First-principles data

| Compound | Space group | Case | Theory | Result | lab value |
|---|---|---|---|---|---|
| C4H10NO5Re | Pca21 | - | r2SCAN+D3(BJ) | cell parameter a 12.34 Å; unit-cell edge length b 5.685 Å; unit-cell parameter c 10.97 Å; volumetric mass density 2.920 g cm⁻³; mean nearest-neighbour distance 1.249 Å; smallest first-neighbour distance of hydrogen 1.031 Å | a = 12.44, b = 5.748, c = 11.042 Å (100 K, diffraction, on the paper's own axes) |
| BaAl4O7 | C2/c | +2.4% uniaxial strain along [001] | HSE06 | cell parameter a 13.18 Å; unit-cell edge length b 9.195 Å; unit-cell parameter c 5.752 Å; volumetric mass density 3.532 g cm⁻³; mean nearest-neighbour distance 1.825 Å; smallest first-neighbour distance of aluminum 1.722 Å | - |
| La₃Y₃P₂As₄ | No. 5 | - | r2SCAN | cell parameter a 7.314 Å; unit-cell edge length b 12.66 Å; unit-cell parameter c 7.313 Å; volumetric mass density 5.440 g cm⁻³; mean nearest-neighbour distance 2.940 Å; conventional-cell β 109.5 ° | - |
| GeBi4S7 | Cm | - | r2SCAN+rVV10 | cell parameter a 13.03 Å; unit-cell edge length b 3.955 Å; unit-cell parameter c 11.95 Å; volumetric mass density 6.327 g cm⁻³; mean nearest-neighbour distance 2.697 Å; conventional-cell β 105.0 ° | - |
| Co3Pt2Cu | C2/m | -1.5% biaxial strain in the (001) plane | r2SCAN | cell parameter a 8.332 Å; unit-cell edge length b 2.631 Å; unit-cell parameter c 7.443 Å; volumetric mass density 13.94 g cm⁻³; mean nearest-neighbour distance 2.500 Å; smallest first-neighbour distance of platinum 2.589 Å | - |
| Ta3FeNi | Cmme | - | r2SCAN | cell parameter a 4.440 Å; unit-cell edge length b 15.40 Å; unit-cell parameter c 8.935 Å; volumetric mass density 14.29 g cm⁻³; mean nearest-neighbour distance 2.622 Å | - |
| BaAlBO₃F₂ | No. 176 | under 12 GPa | HSE06 | cell parameter a 4.758 Å; unit-cell parameter c 8.827 Å; volumetric mass density 5.012 g cm⁻³; mean nearest-neighbour distance 1.700 Å; smallest first-neighbour distance of barium 2.760 Å; distance from Ba to its farthest first-shell neighbor 2.774 Å | BaAlBO3F2 (P63/m) at ambient pressure: a = 4.882, c = 9.398 Å (diffraction) |
| Ti2Ru6C | Fm-3m | - | r2SCAN | cell parameter a 7.818 Å; volumetric mass density 9.927 g cm⁻³; mean nearest-neighbour distance 2.190 Å | - |
| CuAgGeS₃ | No. 8 | biaxial ε∥ = -2.25%, (001) plane | PBEsol | cell parameter a 12.30 Å; unit-cell edge length b 3.702 Å; unit-cell parameter c 5.635 Å; volumetric mass density 4.880 g cm⁻³; mean nearest-neighbour distance 2.257 Å; smallest first-neighbour distance of silver 2.473 Å | - |
| CaPdGa | No. 14 | biaxial ε∥ = +1%, (100) plane | r2SCAN | cell parameter a 5.867 Å; unit-cell edge length b 5.855 Å; unit-cell parameter c 8.010 Å; volumetric mass density 5.721 g cm⁻³; mean nearest-neighbour distance 2.659 Å; smallest first-neighbour distance of gallium 2.472 Å | - |
| BaCuGa₃ | No. 107 | - | r2SCAN | cell parameter a 4.419 Å; unit-cell parameter c 10.92 Å; volumetric mass density 6.389 g cm⁻³; mean nearest-neighbour distance 2.724 Å; smallest first-neighbour distance of copper 2.540 Å; distance from Cu to its farthest first-shell neighbor 2.644 Å | - |
| BaNiO₂ | No. 63 | - | HSE06 | cell parameter a 5.753 Å; unit-cell edge length b 9.138 Å; unit-cell parameter c 4.788 Å; volumetric mass density 6.016 g cm⁻³; mean nearest-neighbour distance 2.078 Å; smallest first-neighbour distance of nickel 1.878 Å | a = 5.735, b = 9.19, c = 4.755 Å (diffraction, on the paper's own axes) |
| MnFeSi₂ | No. 123 | - | PBEsol | cell parameter a 3.891 Å; unit-cell parameter c 2.743 Å; volumetric mass density 6.673 g cm⁻³; mean nearest-neighbour distance 2.381 Å | - |
| trigonal BaSi2 | P-3m1 | - | r2SCAN | cell parameter a 4.053 Å; unit-cell parameter c 5.376 Å; volumetric mass density 4.201 g cm⁻³; mean nearest-neighbour distance 2.730 Å; smallest first-neighbour distance of silicon 2.439 Å; distance from Si to its farthest first-shell neighbor 2.439 Å | a = 4.047, c = 5.33 Å (high-pressure form, EuGe2 type, X-ray diffraction), density = 4.26 g/cm³ (high-pressure form, EuGe2 type) |
| LaEu₂Al₆Ge₆ | No. 162 | - | PBEsol | cell parameter a 7.330 Å; unit-cell parameter c 6.954 Å; volumetric mass density 5.340 g cm⁻³; mean nearest-neighbour distance 2.640 Å | - |
| Ti₃Al | No. 194 | biaxial ε∥ = -1%, (112̄0) plane | r2SCAN | cell parameter a 5.715 Å; unit-cell parameter c 4.585 Å; volumetric mass density 4.329 g cm⁻³; mean nearest-neighbour distance 2.801 Å; smallest first-neighbour distance of titanium 2.800 Å; distance from Ti to its farthest first-shell neighbor 2.986 Å | unstrained Ti3Al (DO19, P63/mmc): density = 4.23 g/cm³; unstrained Ti3Al (α2, D0_19, P63/mmc): a = 5.782, c = 4.629 Å |